First-principles data

Within r2SCAN, Pb2ReTcO6 (Imma) is found to have a computed Eg of 0.00 eV.
Ba2CoO3I (P4/nmm) was studied in r2SCAN+U+rVV10, where its formation energy from the elements equals -2.11 eV per atom.
Ba2MnUO6 (Fm-3m) was studied in r2SCAN, where its density equals 7.29 g/cm3 and its cohesive energy per atom equals 6.10 eV per atom.
Within r2SCAN+D4, (C4H6O4)(HCl)2 (P-1) is found to have a magnetic moment of 0.00 μB per atom.
Within PBE, CeB4C2 (I4/mmm) is found to have a V/N of 8.5 A^3/atom.
O2H4SeBr2 (P1) was studied in r2SCAN+D4, where its formation energy from the elements equals -0.69 eV per atom.
Within r2SCAN, Na4SiSe4 (I-42m) is found to have a computed smallest valence-to-conduction band separation at the same k-point of 2.93 eV.
Hg3S2F2 (I213) was studied in HSE06+D3, where its V/N equals 19.0 A^3/atom. As measured, it has a volume of 19.26 Å³/atom (diffraction).
Within r2SCAN, TaNbO4I2 (P21/m) is found to have a density of 6.20 g/cm3.
Cs2TlF5 (P4/mmm) was studied in HSE06, where its formation energy from the elements equals -2.41 eV per atom.
Within PBE, tetragonal CsHF2 (I4/mcm) is found to have a computed Eg of 6.51 eV.
Within r2SCAN, Sr2AlAsO6 (Fm-3m) is found to have a formation energy from the elements of -2.69 eV per atom.
Within r2SCAN, K2AgF5 (P4/mmm) is found to have a density of 3.19 g/cm3 and a cohesive energy per atom of 3.25 eV per atom.
Rh4TlAs3 (Imm2) was studied in r2SCAN, where its V/N equals 16.7 A^3/atom.
Within r2SCAN+U, AgMnF3 (Cmcm) is found to have a V/N of 13.2 A^3/atom.
Within r2SCAN+rVV10, K4WO4Te (Pm) is found to have a V/N of 24.6 A^3/atom.
Within HSE06, CsK(ClO4)2 (R-3m) is found to have a computed Eg of 8.04 eV.
NaSrGa2Sn2 (P63/mmc) (nonmagnetic calculation) was studied in r2SCAN, where its incompressibility equals 38 GPa.
Within r2SCAN+rVV10, RbYO2 (R-3m) is found to have a density of 5.08 g/cm3, an energy above the convex hull of competing phases of -133 meV atom⁻¹ and a cohesive energy per atom of 5.74 eV per atom.
Within PBEsol, harmonic, BaTiGe3O9 (P-6c2) (element: Ge) is found to have a lowest Γ-point optical phonon frequency (PBEsol, negative if imaginary) of 53 1/cm, a highest zone-centre vibrational frequency in PBEsol neglecting LO–TO splitting of 902 1/cm, a PBEsol frequency of the softest cell-doubling mode (negative values denote imaginary modes) of -33 1/cm, a largest imaginary phonon frequency from PBEsol (shown as negative, 0 if none) of -33 1/cm and a maximum phonon frequency (PBEsol) of 902 1/cm.
Within r2SCAN+rVV10, perovskite RbYbF3 is found to have a density of 5.69 g/cm3, an energy above the convex hull of competing phases of 27 meV atom⁻¹ and a cohesive energy per atom of 4.75 eV per atom.
Within r2SCAN+rVV10, Ca2FeO3Br (I4mm) is found to have a formation energy from the elements of -2.47 eV per atom.
NaTlFe2O6 (Pmn21) was studied in r2SCAN+U, where its magnetic moment equals 0.80 μB per atom.
holmium manganite (P63cm) was studied in r2SCAN, where its V/N equals 12.2 A^3/atom. Measurements on HoMnO3 (P63cm) find a volume of 12.43 Å³/atom (diffraction).